* BaNiSn3 [I4mm]: GGA-PBEsol cell volume per atom 25 Å³/atom
* TaRhNiAu [I4̄m2]: optB88-vdW cell volume per atom 15 Å³/atom
* Ga₄Al₃As₃Sb₄ [R3m]: r²SCAN cell volume per atom 26 Å³/atom
* CaLa₂Ir [R3m]: optB88-vdW cell volume per atom 35 Å³/atom
* Hf₂ZrS₄Te₂ [P3m1]: optB88-vdW cell volume per atom 25 Å³/atom
* Mg₅TiGa₂ [C222]: r²SCAN cell volume per atom 19 Å³/atom
* BaAu₄ZnIn [I4̄m2]: SevenNet-l3i5 (machine-learned potential) cell volume per atom 22 Å³/atom
* Na₄ZnAs₂ [R3̄m], -0.8% (0001) biaxial strain: r²SCAN cell volume per atom 26 Å³/atom
* MgAl2Se4 [I-42m], -1.5% biaxial strain in the (001) plane: PET-OMAD-S (machine-learned potential) cell volume per atom 24 Å³/atom
* Ba2ScAgO4 [P4/mmm]: HSE06 cell volume per atom 18 Å³/atom
* NbVN [P31m]: optB88-vdW cell volume per atom 12 Å³/atom
* beta-niobium subnitride: GGA-PBEsol cell volume per atom 13 Å³/atom
* Sr₂TeH₂ [I4/mmm]: GGA-PBEsol cell volume per atom 22 Å³/atom
* CdZn₂STe₂ [I4̄m2], uniaxially strained by -3% along [001]: MACE-MPA-0 (machine-learned potential) cell volume per atom 28 Å³/atom
* Hf₃TiRh₄As₄ [P4̄3m]: HSE06 cell volume per atom 18 Å³/atom
* LaSc₂NO₂ [P3̄m1]: MACE-MPA-0 (machine-learned potential) cell volume per atom 13 Å³/atom
* KLiMgS₂ [I4̄m2]: r²SCAN cell volume per atom 22 Å³/atom
* Ba2AuAs [R3m]: GGA-PBEsol cell volume per atom 36 Å³/atom
* RbBiSTe [R3m]: r²SCAN cell volume per atom 34 Å³/atom
* RhPt₃ [P4/mmm]: GGA-PBEsol cell volume per atom 15 Å³/atom
* KBiO₂ [C2/c]: r2SCAN+D3(BJ) cell volume per atom 18 Å³/atom [expt.: volume = 18.92 Å³/atom (diffraction)]
* HfZr3C2N2 [Cmmm]: AM05 cell volume per atom 12 Å³/atom
* LaPd₂Au [R3̄m]: BEEF-vdW cell volume per atom 22 Å³/atom
* Sr2CuIn3 [Cm]: HISS cell volume per atom 28 Å³/atom
* CoPt₃ [Pm3̄m]: MEAM (force field) cell volume per atom 14 Å³/atom [expt.: volume = 14.06 Å³/atom (diffraction)]
* CdZn₃S₄ [Amm2]: LDA cell volume per atom 20 Å³/atom
* Sr₄ZrPb₃O₁₂ [P1̄], +0.8% (010) biaxial strain: r2SCAN+SOC cell volume per atom 15 Å³/atom
* MgHfNi₄ [F4̄3m]: HSE06 cell volume per atom 13 Å³/atom
* Ag₂PtF₆ [R3̄]: LDA (remark: doubtful: it relaxed to a cell whose proportions differ from the given one's by over 8%) cell volume per atom 13 Å³/atom
* GeBiTe₃ [R3̄]: PBEsol+D3(BJ) cell volume per atom 31 Å³/atom
* anti-rutile dititanium nitride, -3% (110) biaxial strain: LDA cell volume per atom 11 Å³/atom [expt.: unstrained Ti2N (P42/mnm): volume = 12.37 Å³/atom (diffraction)]
* SrBi₂HfO₆ [R3]: SevenNet-l3i5 (machine-learned potential) cell volume per atom 16 Å³/atom